First-principles data

We ran DFT (r2SCAN) on ordered Ga0.2Al0.8N [#87] (uniaxial [001] strain of +1.5%) (remark: without LO-TO splitting) and found that its highest Γ-point phonon frequency is 724 1/cm.
When ScZnIn2 [P4/mmm] is calculated with DFT (PBEsol), the lowest zone-center optical phonon frequency (negative if imaginary) is 88.42 1/cm.
When Pb2Zn3S3Se2 [R3m] is calculated with vdW-DF3-opt2, the E_f is -0.57 eV/atom.
When PtPdSi [#216] is calculated with hybrid DFT (HSE06), the N(E) within ~0.2 eV of EF is 0.363 states/eV per atom and the mean Fermi speed is 7.896 10⁵ m/s.
We ran DFT (r2SCAN) on SrMoS4 [I41/a] and found that its hole effective mass (harmonic mean over directions) is 1.342 mₑ.
When ScIn2S4Br [C2/m] is calculated with PET-MAD-S 1.6 (machine-learned potential), the lowest zone-center optical phonon frequency (negative if imaginary) is -118.0 1/cm.
When Pt5Ga [#65] is calculated with PET-OMAD-S (machine-learned potential), the E_f is -0.29 eV/atom.
We ran LDA+SOC on 1T-TiTe2 [#164] and found that its N(E) within ~0.2 eV of EF is 0.532 states/eV per atom and its mean Fermi speed is 3.791 10⁵ m/s.
We ran HSE06+D3 on ordered GaTe0.5S0.5 [#186] and found that its atomic volume is 26.7 Å³/atom.
When Hf2Se4IBr3 [P1] is calculated with BEEF-vdW, the effective mass of electrons is 0.92 mₑ.
We ran DFT (PBEsol) on ordered Ca2Se0.5S2.5 [#8] and found that its atomic volume is 22.0 Å³/atom.
When Fr3AtI2Br3Cl3 [#8] is calculated with r2SCAN+D3(BJ)-ATM, the effective mass of electrons is 0.86 mₑ.
When Cd4BeTe5 [#160] (uniaxial [0001] strain of +2%) is calculated with hybrid DFT (HSE06), the computed lowest direct bandgap is 1.618 eV.
We ran DFT (PBEsol) on VMoP2 [Pmm2] (3 + 3 superlattice) and found that its resistivity ρ at 300 K is 22.5 μΩ-cm.
We ran DFT (PBEsol) on MgZr3 [#139] ((001) in-plane biaxial strain of -0.75%) (remark: without LO-TO splitting) and found that its highest Γ-point phonon frequency is 275 1/cm.
When fergusonite LaNbO4 [C2/c] (-1.2% biaxial strain in the (001) plane) is calculated with DFT (PBEsol), the atomic volume is 13.4 Å³/atom. In experiments on unstrained LaNbO4 (C2/c), the volume is 13.85 Å³/atom (diffraction).
When CaY2SnO6 [#146] ((10-10) biaxial strain, ε∥ = +4.5%, ε⊥ = 0) is calculated with G0W0+BSE, the BSE refractive index at 589 nm is 2.071.
When InGaN2 [I-42d] (+1% biaxial strain in the (001) plane) is calculated with CHGNet 0.3.0 (machine-learned potential), the atomic volume is 13.7 Å³/atom.
When AuVO3 [#8] is calculated with B3PW91, the computed bandgap is 2.58 eV.
We ran optB88-vdW on HgSb2Se2Cl2 [#12] and found that its effective mass of electrons is 0.09 mₑ.
We ran DFT (PBEsol) on Ba2ScAuO6 [#225] and found that its bulk modulus is 152 GPa.
When ordered Hf0.5Zr0.5Mn2 [#216] is calculated with hybrid DFT (HSE06), the net magnetization is 1.82 μB per atom.
We ran HSE03 on ScHf5 [P-62m] and found that its N(E) within ~0.4 eV of EF is 0.615 states/eV per atom and its frequency of the highest optical mode at Γ in the computed cell is 217.2 1/cm.
When Fe5Ga [#65] ((001) in-plane biaxial strain of -0.8%) is calculated with MS-PBEl, the net magnetization is 2.05 μB per atom.
When WGe2 [P6222] is calculated with DFT (r2SCAN), the N(E) within ~0.4 eV of EF is 0.276 states/eV per atom and the frequency of the highest optical mode at Γ in the computed cell is 251.8 1/cm.
When beta-GaN ((110) in-plane biaxial strain of -1%) is calculated with PET-MAD-S 1.6 (machine-learned potential), the atomic volume is 11.2 Å³/atom. In the lab, unstrained GaN (P63mc) shows a volume of 11.52 Å³/atom (diffraction).
We ran GAM on PbHg4Se2Te3 [#160] and found that its E_f is -0.07 eV/atom.
When AlSeCl7 [#1] (P = 8 GPa) is calculated with r2SCAN+D3(BJ), the computed lowest direct bandgap is 3.220 eV.
We ran hybrid DFT (HSE06) on ScCo2In [Cmmm] and found that its N(E) within ~0.4 eV of EF is 0.224 states/eV per atom.
When CdAs2 [#98] is calculated with DFT (PBEsol), the atomic volume is 24.6 Å³/atom.
When MgTlAs [#129] (at the lattice parameters of MgTlSb) is calculated with N12-SX, the computed bandgap is 0.16 eV.
We ran DFT (r2SCAN) on MgSbAs [Pna21] and found that its effective mass of electrons is 0.42 mₑ.